Computed values

Task: estimate the MACE-MPA-0 (machine-learned potential) result for CsNiP₃O₉ in R3, #146.
Answer: lowest optical phonon frequency at Γ (imaginary shown as negative) 30.08 1/cm

Task: estimate the PBEsol result for TaWC₂ in P4/mmm, #123 ((001)-plane biaxial strain: +0.75%).
Answer: V/N 10.7 Å³ per atom

Q: What does PBE give for TaSiC2 in P3m1?
A: The V/N is 12.5 Å³ per atom.

Experiment gives Be (P63/mmc) a band gap of 0 eV (a metal, no gap).
Task: estimate the PBE result for fcc Be.
Answer: calculated energy gap 0.00 eV

Q: What does PET-MAD-S 1.6 (machine-learned potential) give for ordered Hf₀.₂₅Zr₀.₇₅O₂ in I-42m, #121 ((001) plane strained biaxially by +2.25%, remaining dimensions unchanged)?
A: The strain energy Es is 20.26 meV/atom and the mean in-plane stress (negative in compression) is 12.25 GPa.

Task: estimate the GW (G0W0@PBE) result for Li₆NBr₃ in I4/m, #87 (initial symmetry I4/m).
Answer: calculated energy gap 3.70 eV

Task: estimate the r²SCAN result for sphalerite (ZnS).
Answer: total energy with respect to the R3m structure -1.06 meV/atom

Q: What does PBEsol give for EuNb2O6 in P4/mmm (+2% uniaxial strain along [001])?
A: The maximum spin magnetic moment on a single atom is 6.420 μB, the strain energy Es is 5.125 meV/atom and the uniaxial stress σ (positive in tension) is 6.053 GPa.

Q: What does PBEsol give for SrIr2 in Fd-3m?
A: The V/N is 18.6 Å³ per atom.

Task: estimate the PET-OMat-S (machine-learned potential) result for Ga₃P₂As in P3m1, #156 ([1-100]–[0001] shear strain: +5.4%).
Answer: strain energy Es 8.195 meV/atom and τ_shear 2.251 GPa

Task: estimate the PBEsol result for HfMoO₄ in P2₁/c, #14.
Answer: average of the 6 shortest interatomic distances from the Mo site 2.027 Å

Task: estimate the PBEsol result for Fe₃NiO₄ in Pmmm, #47.
Answer: longest O–neighbour distance in the first coordination sphere 2.135 Å

Q: What does PBEsol give for Cu₃Pt in Imm2, #44?
A: The D_calc is 12.86 g/cm^3, the average nearest-neighbor distance is 2.552 Å, the lattice parameter a is 2.712 Å, the unit cell dimension b is 8.420 Å, the c lattice constant is 4.362 Å and the average of the 12 shortest interatomic distances from the Cu site is 2.604 Å.

Q: What does LDA give for CuMgO2 in P-6m2?
A: The D_calc is 4.766 g/cm^3, the average nearest-neighbor distance is 1.989 Å, the lattice parameter a is 3.445 Å and the c lattice constant is 4.063 Å.

Q: What does PET-OMAD-S (machine-learned potential) give for ordered Mg₀.₂₅Zn₀.₇₅O in P3m1, #156 ((0001) plane strained biaxially by +2.4%, remaining dimensions unchanged)?
A: The strain energy Es is 12.80 meV/atom and the mean in-plane stress (negative in compression) is 6.882 GPa.

Measurements on unstrained SiC (27-layer polytype, R3m) find a volume of 10.34 Å³/atom (diffraction).
Q: What does MACE-MPA-0 (machine-learned potential) give for 27R-SiC (+4.5% [0001] uniaxial strain)?
A: The V/N is 11.0 Å³ per atom.